First-principles data

| Formula | Space group | Case | measured | Method | Result |
|---|---|---|---|---|---|
| SrPbTe2 | P4/mmm | - | - | r2SCAN+rVV10 | formation enthalpy -1.26 eV/atom |
| KSr₄P₂I₃ | Immm | Te_I center | - | the study of a defect (r2SCAN, along one configuration coordinate) | Huang–Rhys parameter S of the defect center 21.2 |
| Ba₄TiTe₂O₁₂ | R-3m | - | - | r2SCAN | energy above the convex hull of competing phases 80 meV atom⁻¹ |
| Ba₅Sb₂O₂ | P4/mmm | - | - | r2SCAN | cell volume per atom 33.7 Å³ per atom |
| L12 TiNi₃ | Pm-3m | - | - | r2SCAN | elastic shear modulus 107 GPa; Young's modulus 276 GPa |
| Ni₁₂FeO₁₃ | I4/m | - | - | r2SCAN+U | volumetric mass density 6.70 g/cm3; energy above the convex hull of competing phases 15 meV atom⁻¹ |
| LiLaAlPN₄ | I-4 | - | - | PBEsol, at the ground state's structure | estimated energy separation from the Ce³⁺ 5d state to the conduction band minimum 0.47 eV |
| CoPt | Pmma | - | CoPt (P4/mmm): net moment 1.2 μB/atom | r2SCAN | net spin moment 1.28 μB per atom |
| rhombohedral lanthanum aluminate | R-3c | - | bulk modulus 177 GPa (rhombohedral perovskite, XRD) | r2SCAN | bulk modulus B 201 GPa |
| Ni₂SnSb | Pmmn | - | - | r2SCAN+rVV10 | bulk modulus B 133 GPa |
| MgZn₂BeTe₄ | I-42m | - | - | r2SCAN+rVV10 | formation enthalpy -0.62 eV/atom |
| AgZn2AlTe4 | Pmn21 | - | - | r2SCAN | volumetric mass density 5.43 g/cm3; energy above the convex hull of competing phases 8 meV atom⁻¹; cohesive energy Ec 2.81 eV/atom |
| BaAl2O4 | P63/mcm | - | BaAl2O4 (P63): optical gap 6.5 eV (roughly, at 10 K, by ultraviolet excitation spectroscopy, on a powder) | r2SCAN | computed energy band gap 4.94 eV |
| Li2ZnF4 | R-3 | - | - | r2SCAN+U, scaled to measurement | Eem(Mn²⁺) from r²SCAN+U 1.97 eV |
| BaAc2O4 | R-3m | (0001) surface | - | r2SCAN+rVV10 | surface energy γ 0.95 J/m² |
| TiNi₂Pd | P4/mmm | - | - | r2SCAN | elastic shear modulus 100 GPa; Young's modulus 259 GPa |